Computed values

monoclinic Zr2Li6O7 (C2/c, monoclinic) by HSE06 → calculated E_g^dir 5.74 eV
triclinic W7RuY16O48 (P1, triclinic) by r2SCAN (remark: the magnetic order is undecided) → net spin moment 0.03 μ_B/atom
tetragonal SnCdLi2Se4 (I-42m, tetragonal) by r2SCAN+rVV10 → mean atomic volume 25.6 A^3/atom [expt.: SnCdLi2Se4 (Pna21): volume 25.80 Å³/atom (293 K, diffraction)]
orthorhombic hafnium(IV) oxide (Pbcn, orthorhombic) by HSE06 → mean atomic volume 12.3 A^3/atom [expt.: HfO2 (P21/c): volume 11.53 Å³/atom (diffraction)]
Zr6ON2 (P-31m) by r2SCAN+rVV10 → weighted surface energy of the Wulff shape 2.06 J m-2, fraction of the Wulff shape covered by the predominant {hkl} family 38 %, equilibrium morphology flatness 1, elongation of the equilibrium morphology 1.07, Wadell sphericity of the Wulff polyhedron 0.95, formation energy at a particle size of 5 nm -1.351 eV per atom
tetragonal ordered Mg0.2Hg0.8Te (I-4m2, tetragonal) by HSE06 → mean atomic volume 35.0 A^3/atom
monoclinic NiTaK2Se4 (C2/c, monoclinic), carriers: holes by HSE06 with spin-orbit coupling where it matters, averaged at 300 K, over all directions (remark: without spin-orbit coupling) → avg. m_h* at the HSE06 level 3.58 mₑ
monoclinic Tl3BSe3 (P2_1/m, monoclinic) by the study of doping limits (r2SCAN, against HSE06's band edges) → n-type doping limit (E_CBM − E_F) 0.56 eV